Formula; Symmetry; Case; Theory; Remark; Result; experiment
CsCdBr₃; Pm3̄m; using the CsPbBr₃ cell parameters; HSE06@PBE; -; calculated lowest direct band-gap energy E_dir 1.584 eV; unstrained CsCdBr3 (P63/mmc): optical gap 4.1 eV (experimental value quoted from earlier work)
CoB; Pnma; external pressure of 10 GPa; PBE; -; atomic volume 7.6 Å3/atom; CoB (Pnma) at ambient pressure: volume 7.86 Å³/atom (diffraction)
tetragonal BaTiO₃; P4mm; -; B3LYP; -; calculated Eg 3.68 eV; band gap 3.2 eV (undoped)
MgH₂TeO₅; C2/c; -; PW91; doubtful: it includes the strain energy of another functional's geometry; E_form -1.37 eV per atom; -
Pt₂GeSi; Pmn2₁; -0.5% equibiaxial strain in (010); PBEsol; -; atomic volume 15.5 Å3/atom; -
BaSb₂Te₄; -; two-dimensional crystal, using the PbSb₂Te₄ cell parameters; HSE06; -; calculated Eg 1.36 eV; -
InAs; P6₃/mmc; -; HSEsol; -; calculated Eg 0.00 eV; InAs (zincblende, F-43m): band gap 0.35 eV (298 K, direct)
SnGe₂N₄; R3m; +2.4% equibiaxial strain in (0001); PBE; -; calculated lowest direct band-gap energy E_dir 0.402 eV; -
Ga₄AlN₅; I4̄; -; PBE+D3; -; atomic volume 11.5 Å3/atom; -
In₃GaAs₂Sb₂; Cm; -; LDA; -; atomic volume 29.1 Å3/atom; -
PdNiSi₂; Pmn2₁; +1% biaxial strain in (100), no Poisson relaxation; PBE; -; "mean nearest-neighbour distance 2.372 Å; minimum first-shell distance around Si 2.371 Å; maximum distance from Si to its first-shell neighbors 2.739 Å"; -
Al₆P₅As; Pm; -; HSE06; -; calculated Eg 2.09 eV; -